fluorite PrO2 in Fm-3m, at 4 GPa by HSE03 → largest spin moment on one atom 1.255 μB [experiment: PrO2 (Fm-3m) at ambient pressure: ordered moment 0.6 μB (for Pr, low temperature, approximate value)]
VSeTe, sheet, -1% biaxial strain in its plane by DFT-PBE → largest spin moment on one atom 1.042 μB, energy relative to the unstrained cell 2.175 meV/atom, mean in-plane stress, positive in tension -0.964 N/m
Ta2VO6 in P42/mnm by DFT-PBE → largest spin moment on one atom 2.294 μB
NiBr2 in R-3m, at 3 GPa by rev-vdW-DF2 → largest spin moment on one atom 1.331 μB [experiment: NiBr2 (CdCl2 type, R-3m) at ambient pressure: ordered moment 2 μB (for Ni)]
V2ScCa4O9 in Fmm2 by PBE+U → largest spin moment on one atom 1.450 μB
Ca4FeVO8 in Cmmm by DFT-r2SCAN → largest spin moment on one atom 4.060 μB
CuMnO2 in C2/m by DFT-r2SCAN (remark: not the ground state) → largest spin moment on one atom 3.317 μB [experiment: ordered moment 3.03 μB (for Mn, 4 K, neutron powder diffraction)]
PFeNi2O6 in R3 by DFT-PBE → largest spin moment on one atom 1.439 μB
copper(I) chromite (CuCrO2) in C2/m, +1% biaxial strain in the (001) plane, other dimensions held by DFT-HSE06 → largest spin moment on one atom 2.884 μB [experiment: CuCrO2 (R-3m): ordered moment 2.8 μB (for Cr, give or take 0.2, the largest moment of an elliptical helix, at 5 K, by neutron diffraction, on a single crystal)]
V2TiCsO7 in P2/c by DFT-r2SCAN → largest spin moment on one atom 0.530 μB
CoCuCr4O8 in F-43m by RPBE (remark: not the ground state) → largest spin moment on one atom 2.766 μB
MgLa4V3O12 in P-1 by PBE+U → largest spin moment on one atom 1.860 μB
Ru6MnSc4Ge6 in Im-3m by DFT-PBE → largest spin moment on one atom 2.640 μB
La2NiAlO6 in P4/mmm by DFT-PBE (remark: doubtful) → largest spin moment on one atom 0.344 μB
ordered EuCd0.5Zn0.5 in P4/mmm, at 1 GPa by DFT-r2SCAN → largest spin moment on one atom 6.509 μB
westerveldite (iron monoarsenide), +1.6% biaxial strain in the (001) plane by DFT-PBEsol → largest spin moment on one atom 0.999 μB, mean in-plane stress, positive in tension 4.585 GPa [experiment: unstrained FeAs (MnP type, Pnma): ordered moment 0.5 μB (for Fe, double-helical magnetic order)]